Computed values

Compound  Symmetry  System  Theory  Calculated electronic band gap [eV]  expt.
cubic perovskite BaGeO3  Pm-3m  at 4 GPa  HSE06 hybrid DFT  0.7  -
titanium orthosilicate  Cmmm  +0.8% biaxial strain in the (001) plane  GW (G₀W₀@LDA)  2.8  -
orthorhombic SrSnO3  Pnma  -  PBE0@PBE  4.2  optical gap = 3.88 eV (298 K, direct allowed, undoped sample, UV-visible absorption)
MgZnSe2  P3m1  +1.6% biaxial strain in the (0001) plane, other dimensions held  PBE0@PBE  3.2  -
lanthanum scandate  P3m1  -  HSE06 hybrid DFT  5.1  LaScO3 (Pnma): band gap = 6.0 eV (onset of optical conductivity)
B1 indium nitride  -  +1.5% shear strain between [110] and [001]  PW91  0.0  unstrained InN (wurtzite, P63mc): band gap = 0.69 eV (298 K)
B2 AlNi  Pm-3m  on the lattice of AlCu  optB88-vdW  0.0  unstrained AlNi (CsCl structure, Pm-3m): band gap = 0 eV (metallic, no gap)
CdHgSSe  P3m1  +2% biaxial strain in the (0001) plane  PBE0  1.2  -
GeSiC2  P63mc  -  GW (G₀W₀@PBE)  3.0  -
Sr2TiSnO6  P4/mmm  -  r2SCAN meta-GGA  2.3  -
fluorite-type magnesium fluoride  Fm-3m  -  HSE06@PBE  8.6  MgF2 (P42/mnm): band gap = 12.4 eV (reflectance)
Cs2PtCl3I3  R3m  -  PW91  1.1  -